{"formula": "GdZnSi", "sg": "#187", "case": "(11-20) face, 10.2 Å film", "xc": "DFT-PBEsol", "work function Φ [eV]": 3.96}
{"formula": "RuCoAl4", "sg": "#166", "case": "(11-20) face, 6.1 Å film", "xc": "DFT-PBEsol", "DOS near E_F (about ±0.2 eV) [states/eV per atom]": 0.501}
{"formula": "Fe3Sn", "sg": "#194", "case": "(0001) face, 6.4 Å film", "xc": "DFT-r2SCAN", "remark": "doubtful", "DOS near E_F (about ±0.2 eV) [states/eV per atom]": 0.834, "degree of spin polarisation around E_F [%]": -59.71}
{"formula": "Ag3Zn", "sg": "#221", "case": "(1 1 1) face, 6.9 Å film", "xc": "DFT-PBEsol", "surface energy [J m-2]": 0.99}
{"formula": "Re3Ir", "sg": "#139", "case": "(1 0 0) face, 3.9 Å film", "xc": "DFT-PBEsol", "surface energy [J m-2]": 3.82}
{"formula": "Hf2SnSiO8", "sg": "#119", "case": "neutral antisite Sn on the Hf sublattice (Sn_Hf) (8-fold site), 24-atom cell, from the pure elements", "xc": "DFT-PBE", "remark": "doubtful", "formation energy [eV]": 6.59}
{"formula": "AlBPN", "sg": "#24", "xc": "DFT-PBE", "theoretical E_gap [eV]": 0.64}
{"formula": "NiSePS2", "sg": "#5", "case": "two-dimensional crystal, 1 layer", "xc": "MACE-MPA-0 (machine-learned potential)", "remark": "doubtful: it includes the strain energy of another functional's geometry", "enthalpy of formation [eV/atom]": -0.17}
{"formula": "monoclinic Cu2SnS3", "xc": "DFT-PBE", "remark": "doubtful: the k-points may have missed a band edge, or a crossing of bands", "theoretical E_gap (HOMO-LUMO) [eV]": 0.066}
{"formula": "TiMo5", "sg": "#10", "case": "(1 0 0) face, 5.5 Å film", "xc": "DFT-PBE", "work function Φ [eV]": 3.86}
{"formula": "MnCr2S4", "sg": "#141", "case": "substitutional In impurity at the Mn site (In_Mn), 1 in 4", "xc": "MACE-MPA-0 (machine-learned potential)", "energy of substitution [eV]": 0.11}
{"formula": "TaNb3C4", "sg": "#221", "xc": "DFT-r2SCAN", "DOS near E_F (about ±0.4 eV) [states/eV per atom]": 0.341, "mixing energy relative to TaC and NbC in the Fm-3m structure [meV atom⁻¹]": -1.033}
{"formula": "BeSnP2", "sg": "I-42d", "case": "(110) surface, 5.7 Å film", "xc": "DFT-PBE", "E_vac − E_VBM [eV]": 5.18}
{"formula": "MgScGaO4", "sg": "R3m", "xc": "DFT-PBEsol", "CBM effective mass [m_e]": 0.41}
{"formula": "CrCl3", "case": "sheet", "xc": "DFT-HSE06", "electron affinity χ [eV]": 4.28}
{"formula": "WMoSe4", "sg": "#187", "case": "substitutional Sb impurity at the Se site (Sb_Se) (next to 3 W), 6.25% Sb", "xc": "GFN1-xTB (tight binding)", "remark": "doubtful: it relaxed to a cell whose proportions differ from the given one's by over 8%", "theoretical widest band gap in the vicinity of the Fermi level [eV]": 0.415, "theoretical E_gap (HOMO-LUMO) [eV]": 0.000, "measured": "Mo0.5W0.5Se2 (monolayer, P63/mmc): optical gap 1.57 eV (monolayer, 300 K, photoluminescence)"}
{"formula": "CdMgSSe", "sg": "#160", "case": "(11-20) face, 6.2 Å film", "xc": "DFT (LDA)", "remark": "doubtful: it includes the strain energy of another functional's geometry", "surface energy [J m-2]": 0.58}
{"formula": "SbVSe4", "sg": "#187", "case": "substitutional Ti impurity at the vanadium site (Ti_V), 1 in 4", "xc": "DFT (LDA)", "DOS near E_F (about ±0.4 eV) [states/eV per atom]": 0.590, "degree of spin polarisation around E_F [%]": 1.26, "total spin magnetic moment of the cell [Bohr magnetons]": 3.321, "maximum local spin moment [Bohr magnetons]": 0.941}
{"formula": "RbAuS", "sg": "#63", "case": "(1 0 0) face, 13.2 Å film", "xc": "PW91", "E_vac − E_VBM [eV]": 4.30}
{"formula": "zinc-blende SiGe", "sg": "#216", "case": "(1 1 0) face, 7.9 Å film, hydrogen-capped", "xc": "DFT-PBE", "electron affinity χ [eV]": 3.35}
{"formula": "MgCdZn2O4", "sg": "P3m1", "case": "neutral O vacancy (site 3 of 8), 48-atom cell", "xc": "vdW-DF-cx", "total spin magnetic moment of the cell [Bohr magnetons]": 0.000, "maximum local spin moment [Bohr magnetons]": 0.000}
{"formula": "CdZnSeTe", "sg": "#156", "case": "(11-20) face, 8.5 Å film", "xc": "revPBE", "electron affinity χ [eV]": 3.60}
{"formula": "YIn2GaN4", "sg": "#8", "case": "(0 1 0) face, 7.1 Å film", "xc": "DFT-r2SCAN", "E_vac − E_VBM [eV]": 4.60}
{"formula": "Ti2CN", "sg": "Pmmn", "xc": "DFT-r2SCAN", "DOS near E_F (about ±0.4 eV) [states/eV per atom]": 0.282}
{"formula": "AgAl5", "sg": "#12", "xc": "WC", "DOS near E_F (about ±0.2 eV) [states/eV per atom]": 0.358}
{"formula": "WMo3N4", "sg": "#8", "case": "substitutional vanadium impurity at the W site (site 1 of 2), 1 in 4", "xc": "DFT-r2SCAN", "DOS near E_F (about ±0.4 eV) [states/eV per atom]": 0.385}
{"formula": "ZrAsBr", "sg": "#156", "case": "two-dimensional crystal, 3 layers", "xc": "HSEsol", "remark": "doubtful", "E_vac − E_VBM [eV]": 3.98}
{"formula": "Sb2Se3", "case": "two-dimensional crystal", "xc": "SCAN", "electron affinity χ [eV]": 4.43}
{"formula": "Ga6TeSe2S3", "case": "two-dimensional crystal", "xc": "DFT-r2SCAN", "remark": "doubtful", "E_vac − E_VBM [eV]": 6.34}
{"formula": "fcc Ir", "sg": "Fm-3m", "xc": "DFT-PBEsol", "a [Å]": 3.830, "measured": "a = 3.839 Å (293 K)"}
{"formula": "Co6Pd", "sg": "#12", "case": "(1 0 0) face, 7.8 Å film", "xc": "DFT-PBEsol", "DOS near E_F (about ±0.2 eV) [states/eV per atom]": 1.219, "degree of spin polarisation around E_F [%]": -75.67, "maximum local spin moment [Bohr magnetons]": 2.021}
{"formula": "HfZr3Si4S4", "sg": "#107", "case": "neutral missing Zr atom (V_Zr) (site 2 of 2), 24-atom cell, from the pure elements", "xc": "r2SCAN+rVV10", "remark": "doubtful: it includes the strain energy of another functional's geometry", "formation energy [eV]": 5.13}